Formula & Symmetry & Case & Functional & Remark & Volume per atom [Å3/atom] & expt. \\
\hline
ordered Hg0.5Cd0.5S0.5Te0.5 & No. 160 & - & DFT (PBE) & - & 31.1 & - \\
CuZn3O4 & No. 156 & - & DFT (PBE) & - & 12.3 & - \\
CsLiSnN2 & P-4m2 & +1% biaxial strain in the (001) plane & PBEsol+D3(BJ) & - & 18.6 & - \\
Lu3ScS4 & No. 221 & - & SevenNet-0 (machine-learned potential) & - & 19.1 & - \\
HfSiO4 & No. 216 & -1.6% biaxial strain parallel to (001) & SevenNet-l3i5 (machine-learned potential) & - & 23.2 & unstrained HfSiO4 (I41/amd): volume = 10.73 Å³/atom (diffraction) \\
Ti3Fe5 & Im-3m & -2% biaxial strain in the (001) plane & EAM (force field) & - & 13.2 & - \\
Ge7Si & P3m1 & - & optB88-vdW & - & 24.0 & - \\
ScAl7N8 & Cm & - & DFT (PBEsol) & - & 10.9 & - \\
ordered InGa0.5Al0.5S3 & No. 146 & ordered R3 structure with 100% unlike-atom pairs & DFT (PBEsol) & - & 19.6 & - \\
Cu2SnS3 & No. 9 & -1.6% biaxial strain parallel to (100) & MACE-MPA-0 (machine-learned potential) & - & 19.9 & unstrained Cu2SnS3 (Cc): volume = 20.11 Å³/atom (diffraction) \\
ordered Al1.5Ga0.5O3 & No. 146 & - & PET-MAD-S 1.6 (machine-learned potential) & - & 8.8 & - \\
rock-salt YbS & Fm-3m & - & r2SCAN+D3(BJ)-ATM & - & 21.1 & volume = 22.87 Å³/atom (diffraction) \\
Co3CdN & No. 221 & - & PET-OMat-S (machine-learned potential) & - & 11.4 & volume = 11.34 Å³/atom (diffraction) \\
CsCl-type RuSi & Pm-3m & - & DFT (r2SCAN) & - & 12.4 & - \\
Zr2Ti2CrN5 & No. 71 & +3% [100] uniaxial strain & PET-OMat-S (machine-learned potential) & - & 10.8 & - \\
LiOH & No. 129 & +2% biaxial strain parallel to (001) & DFT-LDA & - & 8.1 & unstrained LiOH (P4/nmm): volume = 9.08 Å³/atom (diffraction) \\
ordered In0.5Ga0.5Se & No. 160 & - & PBE+D3(BJ) & - & 26.8 & - \\
half-Heusler ThNiSn & - & - & SevenNet-l3i5 (machine-learned potential) & - & 23.6 & volume = 23.35 Å³/atom (diffraction) \\
ordered Hf0.5Ti0.5N & No. 156 & - & DFT (PBEsol) & - & 10.4 & - \\
HMnO2 & Pnma & started as Pmc21 & DFT (r2SCAN) & not the ground state & 8.8 & volume = 8.72 Å³/atom (diffraction) \\
Nb3V2CN4 & No. 38 & - & PET-MAD-S 1.6 (machine-learned potential) & - & 10.1 & - \\
PbBi & No. 12 & - & PET-OMAD-S (machine-learned potential) & doubtful: it relaxed to a cell whose proportions differ from the given one's by over 8% & 32.9 & - \\
RuO2 & P42/mnm & +0.5% uniaxial strain along [001] & GFN1-xTB (tight binding) & - & 10.6 & unstrained RuO2 (P42/mnm): volume = 10.45 Å³/atom (diffraction) \\
PbMoCSn & No. 156 & - & DFT (PBEsol) & - & 20.4 & - \\
half-Heusler MgCuSb & No. 216 & - & DFT (PBEsol) & - & 19.5 & volume = 19.55 Å³/atom (diffraction) \\
Ba2FeSnO6 & No. 123 & -2.25% [001] uniaxial strain & DFT (PBEsol) & - & 13.0 & - \\
BiSbSeTe2 & No. 8 & +3% biaxial strain parallel to (001) & r2SCAN+D3(BJ) & - & 33.1 & - \\
Ba2Bi & I4/mmm & - & CHGNet 0.3.0 (machine-learned potential) & - & 47.6 & - \\
Sb2AlP2As & No. 156 & - & DFT (PBE) & - & 31.3 & - \\
ZrSiO4 & P21212 & - & DFT (r2SCAN) & - & 10.1 & ZrSiO4 (I41/amd): volume = 10.95 Å³/atom (diffraction) \\
PtNi5 & Cmmm & spins ferromagnetic & DFT (PBE) & - & 11.8 & - \\
ScLuAl2O6 & P-3m1 & - & DFT-LDA & - & 10.5 & - \\